compound, space group, system, measured, functional, calculated band gap [eV]
Si7C, Amm2, -2% biaxial strain in the (010) plane, -, HSE06, 0.00
Ti-Au-Al compound TiAuAl, No. 216, at the lattice parameters of HfAuAl, -, evGW0@r²SCAN, 0.77
BePbPAs, No. 24, -, -, HSE06, 0.41
In3GaAs4 (indium gallium arsenide), No. 38, -, "In3GaAs4 (alloy, F-43m): band gap = 0.57 eV (13 K, photoluminescence)", HSE06, 0.44
PtN2, Pa-3, "+1.5% uniaxial strain along [001], other dimensions held", -, r2SCAN, 1.49
GaAl6P4As3, No. 160, "(11-20) plane strained biaxially by +2%, remaining dimensions unchanged", -, r²SCANh, 2.10
MnSnS4 (manganese tin sulfide), No. 10, shear strain of +1.5% between the [010] and [001] directions, -, r2SCAN, 0.00
tetragonal silver indium selenide, -, -, band gap = 1.24 eV (chalcopyrite), HISS, 1.42